Calculated properties

Stillinger-Weber (force field) predicts that ordered Cd0.75Hg0.25S0.75Se0.25 [P3m1] has a volume of 25.6 Å³/atom. LDA gives C7PbSi4 [P-6] a volume of 13.4 Å³/atom. Experimentally, O2Si (C2221) has a volume of 15.08 Å³/atom (diffraction). r2SCAN predicts that O2Si [C2221] has a volume of 14.9 Å³/atom. MACE-MPA-0 (machine-learned potential) predicts that zirconium chromium nitride (ZrCrN2) [P-3m1] (remark: not the ground state) has a volume of 10.8 Å³/atom. rigid-ion Morse (force field) gives infinite-layer CaCoO2 [P4/mmm] (+2% [100] uniaxial strain) a volume of 12.3 Å³/atom. rev-vdW-DF2 gives AsNiSe3 [C2/m] a volume of 20.9 Å³/atom. Measurements on CdP2 (P43212) find a volume of 23.04 Å³/atom (diffraction). PBEsol predicts that β-CdP2 has a volume of 22.9 Å³/atom. As measured, HfN (Fm-3m) has a volume of 11.53 Å³/atom (diffraction). SCAN gives rocksalt HfN a volume of 11.4 Å³/atom. PET-OMat-S (machine-learned potential) predicts that the Fe-Ni compound Fe4Ni [C2/m] (biaxial ε_∥ = +1.5%, (100) plane) has a volume of 11.8 Å³/atom. PBE+D3 gives InGaS2 [R3m] a volume of 24.1 Å³/atom. Stillinger-Weber (force field) gives ordered Hg0.5Zn0.5S0.5Se0.5 [R3m] (biaxial ε_∥ = -1.5%, (0001) plane) a volume of 23.6 Å³/atom. As measured, BaSe (Fm-3m) at ambient pressure has a volume of 35.94 Å³/atom (diffraction). AM05 predicts that rock-salt BaSe [Fm-3m] (at 0.5 GPa) has a volume of 35.5 Å³/atom.